Computed values

## Li1 Na1 O6 Ta2 in Cmmm
PBE results
remark: doubtful: it includes the strain energy of another functional's geometry
E_f: -2.71 eV per atom

## CuPt-ordered InGaAs₂ in R3m, (112̄0) surface plane, 12.5 Å slab
PBEsol+D3 results
conduction band minimum below the vacuum level: 4.02 eV

## ZrPtSi in Pnma, Pd substituting for Pt, 1 in 8
PBE results
a-axis length: 6.652 Å
cell length b: 3.921 Å
unit-cell parameter c: 7.614 Å
mean distance between the dopant and its 4 nearest neighbours: 2.519 Å
relative variation of the volume per atom: 0.029 %

## Mo1 W3 in Immm, (010) surface plane, 4.5 Å slab
EAM (force field) results
surface energy: 2.45 J/m^2

## B2 Fe1 Ni1, thin film exposing the (010) face, thickness: approx. 9 Å, indexing: ordered cell, substitution: Co for outermost Fe
LDA results
density of states within about 0.2 eV of the Fermi energy: 0.496 states/eV per atom

## Ge in Ia-3, (110) surface, 7.4 Å film, hydrogen-capped
PBEsol results
IP: 4.45 eV

## Al1 Ba3 Nb1 O7 in I4mm, neutral interstitial Ba (Baᵢ), 24-atom cell, μ_i = μ_i(pure element)
PBEsol results
remark: doubtful
formation energy: 5.28 eV

## Br2 Cs1 K1 in R3̄m, (112̄0) surface plane, 7.4 Å slab
PBE results
IP: 5.23 eV

## YNbO4 in P21
PBEsol results
cell volume per atom: 11.7 Å^3/atom
observed: YNbO4 (C2/c): volume 12.36 Å³/atom (diffraction)

## Al1 As6 Ga5 in Pm, neutral As vacancy defect (Vac(As)) (site 4 of 6), 24-atom cell, μ_i = μ_i(pure element)
r²SCAN results
remark: doubtful
formation energy: 3.49 eV

## Ni, (001) surface plane, 5.2 Å slab
PBE results
remark: doubtful: it includes the strain energy of another functional's geometry
surface energy: 2.22 J/m^2
observed: Ni (Fm-3m): mean surface energy 2.385 J/m² (high temperature, printed temperature unit doubtful)

## Ga8 S3 Se5 in Cm, neutral interstitial S (Sᵢ), 32-atom cell, μ_i = μ_i(pure element)
r2SCAN+D3(BJ) results
remark: doubtful: it includes the strain energy of another functional's geometry
formation energy: 0.37 eV